TaNb2Sn [Ama2, #40]; r2SCAN meta-GGA; minimum over directions of the r2SCAN phonon-limited resistivity ρ at room temperature 151.25 micro-ohm cm; ratio of the largest to the smallest principal resistivity calculated with r2SCAN 1.19; r2SCAN electron-phonon resistivity at 77 K in the Ziman approximation 30.91 micro-ohm cm; r2SCAN phonon-limited TCR at room temperature 0.351 % per K; τ_Drude (300 K, r2SCAN) 2.5 fs; intraband plasma energy at the r2SCAN level 3.46 eV
Li2PtAg2 [R-3m]; r2SCAN meta-GGA; minimum over directions of the r2SCAN phonon-limited resistivity ρ at room temperature 2.90 micro-ohm cm; ratio of the largest to the smallest principal resistivity calculated with r2SCAN 6.53; r2SCAN electron-phonon resistivity at 77 K in the Ziman approximation 0.73 micro-ohm cm; r2SCAN phonon-limited TCR at room temperature 0.363 % per K; Drude relaxation time at room temperature 23.9 fs; intraband plasma energy at the r2SCAN level 7.13 eV
vanadium diboride [I41/amd, #141]; r2SCAN meta-GGA; minimum over directions of the r2SCAN phonon-limited resistivity ρ at room temperature 12.35 micro-ohm cm; ratio of the largest to the smallest principal resistivity calculated with r2SCAN 1.02; r2SCAN electron-phonon resistivity at 77 K in the Ziman approximation 0.59 micro-ohm cm; temperature coefficient of the phonon-limited resistivity at room temperature 0.469 % per K; τ_Drude (300 K, r2SCAN) 11.1 fs; intraband plasma energy at the r2SCAN level 5.94 eV
V3B4 [P42/nmc, #137]; r2SCAN meta-GGA; minimum over directions of the r2SCAN phonon-limited resistivity ρ at room temperature 12.44 micro-ohm cm
TaNb [Pm-3m, #221]; r2SCAN meta-GGA; minimum over directions of the r2SCAN phonon-limited resistivity ρ at room temperature 16.39 micro-ohm cm; ratio of the largest to the smallest principal resistivity calculated with r2SCAN 1.00; r2SCAN electron-phonon resistivity at 77 K in the Ziman approximation 2.94 micro-ohm cm; r2SCAN phonon-limited TCR at room temperature 0.353 % per K; τ_Drude (300 K, r2SCAN) 3.7 fs; intraband plasma energy at the r2SCAN level 9.01 eV
Na2Au [Fm-3m]; r2SCAN meta-GGA; minimum over directions of the r2SCAN phonon-limited resistivity ρ at room temperature 44.21 micro-ohm cm; ratio of the largest to the smallest principal resistivity calculated with r2SCAN 1.00; r2SCAN electron-phonon resistivity at 77 K in the Ziman approximation 10.23 micro-ohm cm; r2SCAN phonon-limited TCR at room temperature 0.339 % per K; τ_Drude (300 K, r2SCAN) 5.8 fs; intraband plasma energy at the r2SCAN level 4.37 eV
ScHfN2 [P4/mmm, #123]; r2SCAN meta-GGA; minimum over directions of the r2SCAN phonon-limited resistivity ρ at room temperature 9.59 micro-ohm cm; ratio of the largest to the smallest principal resistivity calculated with r2SCAN 1.07; r2SCAN electron-phonon resistivity at 77 K in the Ziman approximation 0.78 micro-ohm cm; r2SCAN phonon-limited TCR at room temperature 0.471 % per K; τ_Drude (300 K, r2SCAN) 10.3 fs; intraband plasma energy at the r2SCAN level 6.88 eV
HoCo2B2 [I4/mmm, #139]; r2SCAN meta-GGA; minimum over directions of the r2SCAN phonon-limited resistivity ρ at room temperature 9.23 micro-ohm cm; ratio of the largest to the smallest principal resistivity calculated with r2SCAN 1.58; r2SCAN electron-phonon resistivity at 77 K in the Ziman approximation 1.27 micro-ohm cm; temperature coefficient of the phonon-limited resistivity at room temperature 0.433 % per K; τ_Drude (300 K, r2SCAN) 19.9 fs; intraband plasma energy at the r2SCAN level 4.48 eV
LiMgCoNiGe2 [P4mm]; r2SCAN meta-GGA; minimum over directions of the r2SCAN phonon-limited resistivity ρ at room temperature 22.03 micro-ohm cm; ratio of the largest to the smallest principal resistivity calculated with r2SCAN 3.72; r2SCAN electron-phonon resistivity at 77 K in the Ziman approximation 4.90 micro-ohm cm; r2SCAN phonon-limited TCR at room temperature 0.361 % per K; τ_Drude (300 K, r2SCAN) 9.3 fs; intraband plasma energy at the r2SCAN level 4.24 eV
CaScAu2 [Fm-3m]; r2SCAN meta-GGA; minimum over directions of the r2SCAN phonon-limited resistivity ρ at room temperature 17.24 micro-ohm cm; ratio of the largest to the smallest principal resistivity calculated with r2SCAN 1.00; r2SCAN electron-phonon resistivity at 77 K in the Ziman approximation 3.80 micro-ohm cm; r2SCAN phonon-limited TCR at room temperature 0.343 % per K; τ_Drude (300 K, r2SCAN) 7.2 fs; intraband plasma energy at the r2SCAN level 6.29 eV
ZrSiS [P4/nmm]; r2SCAN meta-GGA; minimum over directions of the r2SCAN phonon-limited resistivity ρ at room temperature 13.64 micro-ohm cm; ratio of the largest to the smallest principal resistivity calculated with r2SCAN 7.48; r2SCAN electron-phonon resistivity at 77 K in the Ziman approximation 1.41 micro-ohm cm; r2SCAN phonon-limited TCR at room temperature 0.418 % per K; τ_Drude (300 K, r2SCAN) 40.0 fs; intraband plasma energy at the r2SCAN level 2.52 eV [measured: plasma energy = 2.98 eV (in the basal plane, at 300 K, from a fit to optical conductivity, on a single crystal)]
Li8Hg2Sn [R-3m, #166]; r2SCAN meta-GGA; minimum over directions of the r2SCAN phonon-limited resistivity ρ at room temperature 26.62 micro-ohm cm; density × phonon-limited electrical resistivity at room temperature 149.6 μΩ cm g/cm³